Calculations on cubic AlOsNbMg in No. 216 with PET-OMat-S (machine-learned potential) yield a volume of 16 Å3/atom.
With GGA-PBEsol, we obtain for rhombohedral Be2Cd3Se4Te in No. 160 ([0001] axis strained uniaxially by +2%) a volume of 25 Å3/atom.
Calculations on tetragonal AlGaZnS4 in No. 82 (at 0.5 GPa) with CHGNet 0.3.0 (machine-learned potential) yield a volume of 21 Å3/atom.
With HSE06+D3, we obtain for triclinic C8H9FN2O3 in No. 2 a volume of 9 Å3/atom.
With rVV10, we obtain for chloranil (C6Cl4O2) (ε_biax = +1.5% in the (001) plane) a volume of 17 Å3/atom. Experiment gives unstrained C6Cl4O2 (P21/c) a volume of 17.01 Å³/atom (100 K, diffraction).
Calculations on SnPtS4 in P3m1 (-2% biaxial strain in the (0001) plane) with rev-vdW-DF2 yield a volume of 21 Å3/atom.
Calculations on monoclinic AgH4C2N3S2 in No. 14 with DFT-LDA yield a volume of 12 Å3/atom. Experimentally, it has a volume of 14.31 Å³/atom (diffraction).
With GGA-PBEsol, we obtain for monoclinic Al6CuRu2 in No. 12 (at 10 GPa) a volume of 13 Å3/atom.
Calculations on orthorhombic Ni3Sc2 in No. 64 with HSE yield a volume of 15 Å3/atom.
Calculations on tetragonal CoCaSb2 in No. 129 (at 6 GPa) with r2SCAN+rVV10 yield a volume of 21 Å3/atom.
Calculations on tetragonal PdVTa in No. 99 with GGA-PBEsol yield a volume of 15 Å3/atom.
Calculations on hexagonal SbSeBr in No. 186 with DFT-LDA yield a volume of 28 Å3/atom.
With r²SCAN, we obtain for hexagonal LaF3 in No. 194 a volume of 14 Å3/atom. Measurements on it find a volume of 13.70 Å³/atom (diffraction).
With GGA-PBEsol, we obtain for tetragonal CuAg2BaF8 in No. 82 (at 5 GPa) a volume of 13 Å3/atom.
With r²SCAN, we obtain for orthorhombic ordered Mg0.5Zn0.5Ga2O4 in No. 38 a volume of 9 Å3/atom.
With r²SCAN, we obtain for orthorhombic RuIr3O8 in No. 71 ([100] axis strained uniaxially by +1%) a volume of 11 Å3/atom.
Calculations on orthorhombic MnTe2 in No. 64 with r2SCAN+rVV10 yield a volume of 27 Å3/atom. As measured, MnTe2 (Pa-3) has a volume of 27.89 Å³/atom (diffraction).
Calculations on rhombohedral AlNiLa2O6 in No. 148 (spin polarisation off) with r²SCAN yield a volume of 11 Å3/atom.
Calculations on primitive-mixed CuAu SnZnAg2S4 (67% unlike-species pairs, P-42m ordering) with GGA-PBEsol yield a volume of 22 Å3/atom.
With r2SCAN+SOC, we obtain for monoclinic Y2La4C3Se3 in No. 12 a volume of 23 Å3/atom.
Calculations on monoclinic Cu2SiSe3 in No. 9 (ε_biax = +3% in the (100) plane) with r²SCAN yield a volume of 22 Å3/atom.
With PET-OMAD-S (machine-learned potential), we obtain for Cu2InGa4 in C2/m (-3% biaxial strain in the (100) plane) a volume of 17 Å3/atom.
With GGA-PBEsol, we obtain for Sr2RhPtSi2 in P-4m2 a volume of 23 Å3/atom.
Calculations on tetragonal GaCuMg2Se4 in No. 82 (at 6 GPa) with GGA-PBEsol yield a volume of 22 Å3/atom.